First-principles data

Formula & Symmetry & System & Functional & Remark & Result & measured \\
\hline
InCo₂Eu₂ & P4/mbm & - & PBE+U & - & highest spin moment of any atom 6.790 Bohr magnetons & - \\
Ni₃LuBa₂O₇ & Pmmm & - & PBE+U & - & highest spin moment of any atom 1.680 Bohr magnetons & - \\
FeCuF₄ & Cmmm & - & rSCAN & - & highest spin moment of any atom 4.002 Bohr magnetons & - \\
Sr2NiTeO6 & I4/m & -0.5% uniaxial strain along [001] & DFT (PBE) & not the ground state & highest spin moment of any atom 1.552 Bohr magnetons; energy difference ΔE with respect to the unstrained lattice 0.135 meV per atom; tension-positive uniaxial stress -0.669 GPa & - \\
SVO4F & Pnma & - & PBE+U & - & highest spin moment of any atom 1.900 Bohr magnetons & - \\
Mn₂NaO₄ & Pnma & - & r2SCAN meta-GGA & - & highest spin moment of any atom 3.700 Bohr magnetons & - \\
VIr2O6 & P42/mnm & - & PBE+U & - & highest spin moment of any atom 1.300 Bohr magnetons & - \\
tetragonal strontium nickel molybdate & - & - & PBE+U & - & highest spin moment of any atom 1.790 Bohr magnetons & ordered moment = 1.92 μB (for Ni, 2 K, neutron powder diffraction) \\
LaYFe2O6 & P4/mmm & - & HSE06 hybrid DFT & - & highest spin moment of any atom 3.980 Bohr magnetons & - \\
FeScCl₆ & - & 2D sheet, +1% in-plane biaxial strain & DFT (PBE) & - & highest spin moment of any atom 3.846 Bohr magnetons; energy difference ΔE with respect to the unstrained lattice 0.869 meV per atom; mean in-plane 2D stress (positive = tensile) 0.321 N/m & - \\
TiScLa₂O₆ & P4/mmm & pressure: 8 GPa & DFT (PBEsol) & doubtful & highest spin moment of any atom 0.000 Bohr magnetons & - \\
RbCuScN2 & P-4m2 & +3% uniaxial strain along [100] & HSE06 hybrid DFT & - & highest spin moment of any atom 0.438 Bohr magnetons & - \\
AlMn₂F₉ & C2/c & - & PBE+U & - & highest spin moment of any atom 3.870 Bohr magnetons & - \\
alpha-MnTe & P63/mmc & -3% biaxial strain in the (0001) plane, other dimensions held & HSE06 hybrid DFT & - & highest spin moment of any atom 4.346 Bohr magnetons & unstrained MnTe (NiAs type, P63/mmc): ordered moment = 5 μB (for Mn) \\
CoZnO2 & P3m1 & spins alternating (0001) planes & DFT (PBEsol) & - & highest spin moment of any atom 2.484 Bohr magnetons; energy difference ΔE relative to the calculation started from ferromagnetic (FM) order 0.42 meV per Co atom & - \\
NiCoF₄ & Cmmm & biaxial ε∥ = +3.6%, (001) plane & PBE0 & - & highest spin moment of any atom 2.786 Bohr magnetons & - \\
MnFe2Al & I4/mmm & - & r2SCAN meta-GGA & - & highest spin moment of any atom 3.353 Bohr magnetons & - \\
NaMn2InTe4 & I-42m & +4.5% uniaxial strain along [110] & DFT (PBEsol) & - & highest spin moment of any atom 4.033 Bohr magnetons & - \\
Ti₃WO₈ & C222 & biaxial ε∥ = +3%, (010) plane & DFT (PBEsol) & - & highest spin moment of any atom 0.191 Bohr magnetons; ⟨σ∥⟩ (tension positive) 8.660 GPa & - \\
gadolinium hexaboride & Pm3̄m & pressure: 2.5 GPa & DFT-LDA & - & highest spin moment of any atom 6.666 Bohr magnetons & GdB6 (Pm-3m) at ambient pressure: ordered moment = 6.9 μB (for Gd, by neutron diffraction) \\
vanadium monoselenide & Cmcm & - & PBE+D3(BJ)-ATM & - & highest spin moment of any atom 2.040 Bohr magnetons & - \\
H₂PbRu₂As₂O₁₀ & C2/m & - & r2SCAN meta-GGA & not the ground state & highest spin moment of any atom 0.824 Bohr magnetons & - \\
V₂MnPb₃O₉ & Cmcm & - & r2SCAN meta-GGA & - & highest spin moment of any atom 4.440 Bohr magnetons & - \\
FeLi₃Cs₂O₄ & Ibam & - & PBE+U & - & highest spin moment of any atom 4.130 Bohr magnetons & - \\
Ni₅Co₅B₂ & F4̄3m & - & DFT (PBE) & - & highest spin moment of any atom 1.330 Bohr magnetons & - \\
MnZrSr₂O₆ & P4/mmm & - & optB86b-vdW+U & not the ground state & highest spin moment of any atom 3.243 Bohr magnetons & - \\
Li2VO3 & Cc & spins ferromagnetic & revPBE & - & highest spin moment of any atom 1.000 Bohr magnetons & - \\
V₂MnKO₇ & P2/c & - & PBE+U & - & highest spin moment of any atom 3.870 Bohr magnetons & - \\
MnCa₃Ge₂O₈ & C2/c & - & PBE+U & - & highest spin moment of any atom 4.620 Bohr magnetons & - \\
H2FeO2 & - & sheet, +1% biaxial strain in its plane & HSE06 hybrid DFT & - & highest spin moment of any atom 3.517 Bohr magnetons & - \\
LuFeO3 & Cc & - & r2SCAN meta-GGA & - & highest spin moment of any atom 4.050 Bohr magnetons & LuFeO3 (P63cm): ordered moment = 2.84 μB (for Fe, 6 K, neutron diffraction) \\
TaTiPb₂O₆ & P4/mmm & uniaxial strain ∥ [110]: +1.6%, transverse dimensions constant & SCAN & doubtful & highest spin moment of any atom 0.542 Bohr magnetons & - \\